crystal, space group, case, experimental value, theory, remark, result
TlInBi2, Pmma, "In-site Mg (MgIn), 25% Mg-doped", -, r²SCAN, -, N(E) within ~0.4 eV of EF 0.462 states/eV per atom
dhcp Al, P63/mmc, "neutral Al vacancy (site 2 of 2), 36-atom cell", -, GGA-PBEsol, -, N(E) within ~0.4 eV of EF 0.419 states/eV per atom
CSi3, P21/m, -, -, GGA-PBEsol, -, average volume per atom 15.0 Å³ per atom
ZrNiSi2, Pmn21, "(100) facet, t_film = 5.8 Å", -, GGA-PBEsol, -, avg. NN distance rNN 2.427 angstrom; vertical distance between the film's topmost and bottommost nuclei 4.120 angstrom; minimum atomic pair distance r_min 2.280 angstrom
chalcopyrite AgAlS2, I-42d, "(110) surface, 6.0 Å film", -, PW91, -, ionization potential (IP) 6.19 eV
Cd2FeCoBr8, -, sheet, -, r²SCAN, doubtful: the cell isn't fully relaxed, workfunction 5.82 eV
tetragonal Mn2As, P4/nmm, "(001) facet, t_film = 6.3 Å", -, GGA-PBE, doubtful, vertical distance between the film's topmost and bottommost nuclei 3.874 angstrom
hcp Hf, P63/mmc, "neutral Hf vacancy, 36-atom cell, from the pure elements", "Hf (α (hcp), P63/mmc): vacancy formation energy = 2.45 eV", PET-OMat-S (machine-learned potential), -, defect formation enthalpy ΔHf 2.32 eV
In3Se2S, Cm, "sheet, 1 monolayer", -, r2SCAN+D3(BJ), -, calculated band gap Eg 2.10 eV
ordered Cd0.5Zn0.5Se, R3m, "(11-20) facet, t_film = 8.3 Å", "bulk Cd0.5Zn0.5Se (alloy, F-43m): band gap = 2.1 eV (experimental value quoted from Adachi's 2009 compilation)", HSE06@PBE, -, calculated band gap Eg 2.48 eV
Ta2O5, Cmmm, "Ti substituting for Ta, 1 in 8", -, GGA-PBE, "doubtful: the moment doesn't fit the electron count, so bands are partly filled on this k-mesh", total spin magnetic moment of the cell 0.508 μ_B; max. atomic spin moment ms 0.061 μ_B
GaAl6SiAs8, P1, near pair, -, GGA-PBEsol, doubtful, binding energy Eb of the defect pair (negative for attraction) -0.047 eV
PbSiGe18, Pm, -, -, GGA-PBE, doubtful: it includes the strain energy of another functional's geometry, formation enthalpy 0.07 eV/atom
GeSi3, Fmm2, "(100) surface, 11.7 Å film, hydrogen-capped", -, GGA-PBEsol, -, "distance between the slab's top and bottom atomic planes, not counting H 9.724 angstrom; shortest distance between non-H atoms 2.337 angstrom"
Y2Ge2O7, C2/m, "Y-site Ti (TiY), 1/6 substitution", -, SCAN, -, calculated largest gap near EF 3.598 eV; calculated HOMO-LUMO gap 0.847 eV
ordered Sc0.25Ga0.25Al0.5N, Pm, "Ga-site Cd (CdGa), 1/4 substitution", -, r²SCAN, -, substitution energy E_sub 4.07 eV